DFT results

orthorhombic germanium monosulfide (Pnma, orthorhombic), atomically thin sheet, 2-layer by DFT-LDA => ionization potential 5.12 eV [lab value: GeS (orthorhombic (GeS-type, Pnma)): ionisation energy 5.7 eV (photoemission)]
B20 cobalt monogermanide(001), 9.3 Å thick film by GGA-PBE (remark: doubtful) => work function 4.45 eV
SnSSe (P3m1, trigonal), atomically thin sheet, 4-layer by DFT-LDA (remark: doubtful) => ionization potential 6.41 eV
MgZnSe2 (R-3m) by r2SCAN+rVV10 => computed band gap 0.85 eV
Na₄CuPdF₈ (P1̄, triclinic) by GGA-PBEsol (remark: doubtful) => hole mass (harmonic mean over directions) 2.508 m_e
Cs₂AgInBr₂Cl₄ (I4/mmm, tetragonal) by DFT-LDA (remark: doubtful: the gap is so narrow that the bands may be inverted) => hole mass (harmonic mean over directions) 0.536 m_e
CoCu(100) (C2/m, monoclinic), 8.2 Å thick film by GGA-PBE => mean distance to the nearest neighbour 2.396 Å, distance between the film's outermost nuclei 6.280 Å, shortest distance between two atoms 2.319 Å
NaLi₃S₂ (Fd3̄m, cubic), Oᵢ[0] defect, 24-atom supercell by optB88-vdW => net spin moment of the cell 1.998 μB, largest spin moment on one atom 0.382 μB
Al2Ga3BN6 (P3m1) by HSEsol => computed band gap 4.03 eV
Hf₂ZrS₂Se₄ (P3m1, trigonal), As(Se) defect (site 3 of 4), 1 out of 16 by PBE+D3(BJ) => substitution energy 2.00 eV
zinc-blende AlAs (F-43m), (110) surface, 10.0 Å film by vdW-DF => electron affinity 4.14 eV [lab value: AlAs (zincblende, F-43m): electron affinity 3.5 eV (298 K)]
PdCuSn₂(010) (Pnnm, orthorhombic), 7.0 Å thick film by GGA-PBEsol (remark: doubtful) => density of states within about 0.2 eV of the Fermi level 0.439 states/eV per atom
SnGe₂SeTe₂(112̄0) (P3m1, trigonal), 8.4 Å thick film by HSE06@PBE => computed smallest direct gap 1.210 eV
iron palladium(112̄0) (R3̄m, rhombohedral), 9.3 Å thick film by GGA-PBEsol => density of states within about 0.2 eV of the Fermi level 0.867 states/eV per atom, spin polarisation near the Fermi level -62.92 %, largest spin moment on one atom 3.018 μB
Sr2Ca2SiGe (Pmn21), (100) surface, 9.8 Å film by GGA-PBE => electron affinity 2.57 eV
FeCoNi₂(110) (Pmmm, orthorhombic), 4.0 Å thick film by GGA-PBEsol => mean distance to the nearest neighbour 2.381 Å, distance between the film's outermost nuclei 2.006 Å, shortest distance between two atoms 2.361 Å